{"compound": "In₃GaSe₄", "space_group": "Cm", "system": "nanosheet, 1 monolayer", "method": "LDA", "computed Eg^dir [eV]": 1.529}
{"compound": "MgSiN₂", "space_group": "P3m1", "system": "(112̄0) slab, slab thickness = 9.3 Å", "method": "PBE0@PBE", "computed Eg^dir [eV]": 3.727, "expt.": "MgSiN2 (Pna21): smallest direct gap = 6.35 eV (film, optical transmittance)"}
{"compound": "GeSiO4", "space_group": "P21", "method": "LDA", "computed Eg^dir [eV]": 4.415}
{"compound": "P₂S₃", "space_group": "P1̄", "method": "LDA", "computed Eg^dir [eV]": 1.747}
{"compound": "SrAl₂Si₂", "space_group": "P3̄m1", "system": "(112̄0) slab, slab thickness = 12.5 Å", "method": "r2SCAN", "computed Eg^dir [eV]": 0.895}
{"compound": "Zn₂SSe", "space_group": "R3m", "method": "HSE06@PBE", "computed Eg^dir [eV]": 2.382}
{"compound": "KO₄Cl", "system": "(001)-oriented film, approx. thickness 7 Å, S instead of the outermost O", "method": "HSE06@PBE", "computed Eg^dir [eV]": 3.590}
{"compound": "Al₂PAs", "space_group": "R3m", "system": "(112̄0) slab, slab thickness = 9.9 Å", "method": "LDA", "computed Eg^dir [eV]": 1.203}
{"compound": "Al₂PSb", "space_group": "R3m", "system": "(112̄0) slab, slab thickness = 4.1 Å", "method": "LAK", "computed Eg^dir [eV]": 2.293}
{"compound": "Rb2SnF6", "space_group": "P-3m1", "system": "(10-10) surface, 21.4 Å film", "method": "LDA", "computed Eg^dir [eV]": 4.891}
{"compound": "ZnSiN₂", "space_group": "R3m", "system": "(112̄0) slab, slab thickness = 9.3 Å", "method": "HSE06@PBE", "computed Eg^dir [eV]": 2.479}
{"compound": "Ga₂NP", "space_group": "P3m1", "system": "(112̄0) slab, slab thickness = 5.3 Å", "method": "r2SCAN+D4", "computed Eg^dir [eV]": 1.609}
{"compound": "SnGeO4", "space_group": "P21/c", "system": "(001) surface, 7.4 Å film", "method": "HSE06", "computed Eg^dir [eV]": 2.261}
{"compound": "CdTe", "method": "PBE0@PBE", "computed Eg^dir [eV]": 2.006, "expt.": "band gap = 1.5 eV (bulk)"}
{"compound": "GeSc₂SeTe₃", "space_group": "Imm2", "system": "(100) slab, slab thickness = 14.3 Å", "method": "PBE", "computed Eg^dir [eV]": 0.515}
{"compound": "MgZn4O5", "space_group": "C2/m", "method": "HSEsol", "computed Eg^dir [eV]": 3.531, "expt.": "Zn0.8Mg0.2O (alloy, Fm-3m): smallest direct gap = 4.73 eV (film, abstract says band gap)"}
{"compound": "BiSbTe₃", "space_group": "R3m", "system": "nanosheet, 3-layer slab", "method": "PBEsol+D3(BJ)", "computed Eg^dir [eV]": 0.313}
{"compound": "Mg₂SnSiN₄", "space_group": "I4̄", "system": "(100) slab, slab thickness = 11.8 Å", "method": "HSE06", "computed Eg^dir [eV]": 0.725}
{"compound": "CO₂", "system": "(0001)-oriented film, approx. thickness 8 Å, S instead of the outermost O", "method": "HSE06@PBE", "computed Eg^dir [eV]": 3.927}
{"compound": "wurtzite AlSb", "space_group": "P6₃mc", "method": "LDA", "computed Eg^dir [eV]": 0.971, "expt.": "AlSb (F-43m): smallest direct gap = 2.22 eV (300 K, optical)"}
{"compound": "HgZnSeTe", "space_group": "R3m", "system": "(11-20) surface, 8.6 Å film", "method": "PBEsol", "computed Eg^dir [eV]": 0.927}
{"compound": "CdPbSeTe", "space_group": "P3m1", "system": "(112̄0) slab, slab thickness = 9.2 Å", "method": "HSEsol", "computed Eg^dir [eV]": 2.205}
{"compound": "thenardite (Na2SO4)", "space_group": "Fddd", "system": "(001) surface, 12.3 Å film", "method": "HSE06@PBE", "computed Eg^dir [eV]": 6.647}
{"compound": "AlAs", "system": "(110) slab, slab thickness = 4.1 Å", "method": "PBE", "computed Eg^dir [eV]": 2.116, "expt.": "bulk AlAs (zincblende, F-43m): smallest direct gap = 3.03 eV (300 K, excitonic gap, photoluminescence)"}
{"compound": "Cs2TiCl3Br3", "space_group": "R3m", "system": "(11-20) surface, 14.8 Å film", "method": "HSE06", "computed Eg^dir [eV]": 2.933}
{"compound": "HfZrO4", "space_group": "P21", "method": "PBEsol", "computed Eg^dir [eV]": 3.722}
{"compound": "BeCdHgSe₃", "space_group": "P3m1", "system": "(112̄0) slab, slab thickness = 4.1 Å", "method": "HSE06", "computed Eg^dir [eV]": 2.908}
{"compound": "Al₃AsSb₂", "space_group": "P3m1", "system": "(112̄0) slab, slab thickness = 4.2 Å", "method": "PBE", "computed Eg^dir [eV]": 1.800}
{"compound": "Na₃PSe₄", "space_group": "P4̄2₁c", "system": "(100) slab, slab thickness = 11.1 Å", "method": "PBE0@PBE", "computed Eg^dir [eV]": 3.170}
{"compound": "K₄NaCl₅", "space_group": "I4/m", "system": "(001) slab, slab thickness = 12.3 Å", "method": "HSE06@PBE", "computed Eg^dir [eV]": 6.274}
{"compound": "MgZnF4", "space_group": "Cmmm", "system": "(100) surface, 9.7 Å film", "method": "HSE06@PBE", "computed Eg^dir [eV]": 7.078}
{"compound": "Ga₃AlN₄", "space_group": "Cm", "method": "HSE06@PBE", "computed Eg^dir [eV]": 3.993, "expt.": "Ga3AlN4 (alloy, P63mc): band gap = 3.95 eV (film, 106 nm, 300 K, spectroscopic ellipsometry)"}